Calculated properties

Task: estimate the r2SCAN meta-GGA result for Cu2CdSiSeS3 [Cm].
Answer: n_b 2.656, RI for light linearly polarised in the direction θ = 35° (from z), φ = 180° (from x) 2.667 and RI for light linearly polarised in the direction θ = 55° (from z), φ = 0° (from x) 2.705

Q: What does r2SCAN meta-GGA give for AuInTe2 [I-42m]?
A: The refractive index for light polarized perpendicular to the c axis is 2.995 and the refractive index for light polarized along the c axis is 2.799.
In the lab, AuInTe2 (amorphous) shows a refractive index of 3.8 (film, at 650 nm). In the lab, AuInTe2 (chalcopyrite, I-42d) shows a refractive index of 3.3 (film, at 650 nm).

Task: estimate the r2SCAN meta-GGA result for SrP [P6̄2m].
Answer: refractive index for light polarized perpendicular to the c axis 2.410 and refractive index for light polarized along the c axis 2.896

Q: What does r2SCAN meta-GGA give for La₂Cu₂O₂TeS [P4mm]?
A: The refractive index for light polarized perpendicular to the c axis is 2.779 and the refractive index for light polarized along the c axis is 2.569.

Q: What does r²SCAN and r²SCAN+rVV10 give for CrO₃ [Ama2]?
A: The refractive index for light polarized along the a axis is 2.277, the n_b is 1.897 and the refractive index for light polarized along the c axis is 1.826.
Experimentally, CrO3 (Ama2) has a refractive index of 1.634 (film, at 193 nm).

Task: estimate the r2SCAN meta-GGA result for SrCaNF [R3m].
Answer: refractive index for light polarized perpendicular to the c axis 2.099 and refractive index for light polarized along the c axis 1.910

Task: estimate the r2SCAN meta-GGA result for Cu₂Ga₂TeS₃ [C2].
Answer: RI for light linearly polarised in the direction θ = 23° (from z), φ = 180° (from x) 2.915, n_b 2.921 and RI for light linearly polarised in the direction θ = 67° (from z), φ = 0° (from x) 2.941

Q: What does r2SCAN meta-GGA give for BiMg₂AlO₆ [R3]?
A: The refractive index for light polarized perpendicular to the c axis is 2.051 and the refractive index for light polarized along the c axis is 2.073.

Task: estimate the r2SCAN meta-GGA result for Na₂SiO₃ [Cmc2₁].
Answer: refractive index for light polarized along the a axis 1.519, n_b 1.526 and refractive index for light polarized along the c axis 1.534
In the lab, it shows a refractive index of 1.52 (298 K, solid) and a refractive index of 1.52 (at 589 nm).

Q: What does r2SCAN meta-GGA give for tetragonal spinel LiZnNbO₄?
A: The refractive index for light polarized perpendicular to the c axis is 2.038 and the refractive index for light polarized along the c axis is 2.083.

Task: estimate the r2SCAN meta-GGA result for TiNb₂O₇ [Cm].
Answer: RI for light linearly polarised in the direction θ = 67° (from z), φ = 180° (from x) 2.253, n_b 2.310 and RI for light linearly polarised in the direction θ = 23° (from z), φ = 0° (from x) 2.343
Experimentally, TiNb2O7 (alloy, C2/m) has a refractive index of 2.37 (at 589 nm, spectroscopic ellipsometry).

Task: estimate the r²SCAN and r²SCAN+rVV10 result for GaAl₄Sb₅ [Imm2].
Answer: refractive index for light polarized along the a axis 3.315, n_b 3.298 and refractive index for light polarized along the c axis 3.303